When orthorhombic ZnCu2SiS2Se2 (Fmm2, orthorhombic) (biaxial ε∥ = -1%, (001) plane) is calculated with GGA-PBEsol, the strain energy per atom is 1.173 meV atom⁻¹ and the average in-plane stress (tensile positive) is -0.994 GPa.
When tetragonal Ga2ZnNiLa (I-4m2, tetragonal) is calculated with GGA-PBEsol (remark: without LO-TO splitting), the highest optical phonon frequency at Γ is 232 cm-1.
In the lab, unstrained BN (P63/mmc) shows a volume of 9.04 Å³/atom (diffraction). We ran rev-vdW-DF2 on h-BN (P63/mmc) (+2.4% biaxial strain in the (0001) plane) and found that its average volume per atom is 9 A^3/atom.
When β-MgAgSb (P4/nmm) (+2.25% biaxial strain in the (100) plane, other dimensions held) is calculated with GGA-PBEsol (remark: without LO-TO splitting), the highest optical phonon frequency at Γ is 187 cm-1.
We ran r2SCAN meta-GGA on tetragonal NiLaSb2 (P4/nmm, tetragonal) (+1% biaxial strain parallel to (110), zero out-of-plane strain) and found that its D(E) averaged from about 0.2 eV below to about 0.2 eV above EF is 0.628 states/eV per atom, its strain energy per atom is 2.403 meV atom⁻¹ and its average in-plane stress (tensile positive) is 1.532 GPa.
When monoclinic SnPd5 (C2/m, monoclinic) is calculated with GGA-PBEsol, the D(E) averaged from about 0.2 eV below to about 0.2 eV above EF is 0.592 states/eV per atom, the Hill shear modulus is 52.58 GPa, the polycrystalline Young's modulus (Hill) is 144.4 GPa, the VRH Poisson's ratio is 0.373, the polycrystalline longitudinal elastic wave velocity vl is 4.689 km/s and the polycrystalline shear wave velocity is 2.111 km/s.
We ran HSE06 hybrid DFT on Rb2TiCl4Br2 (I4/mmm) (+1.6% biaxial strain in the (001) plane) and found that its lattice parameter a is 7.437 angstrom, its c-axis length is 10.26 angstrom, its mass per unit volume is 3.046 g/cm^3, its average nearest-neighbour interatomic distance is 2.677 angstrom, its smallest first-neighbour distance of chlorine is 2.337 angstrom and its maximum distance from Cl to its first-shell neighbors is 2.337 angstrom.
We ran r2SCAN meta-GGA on ZnInF6 (R-3) (+5.4% shear strain between [0001] and [1-100]) and found that its average nearest-neighbour interatomic distance is 1.945 angstrom, its smallest first-neighbour distance of zinc is 1.906 angstrom and its maximum distance from Zn to its first-shell neighbors is 1.976 angstrom.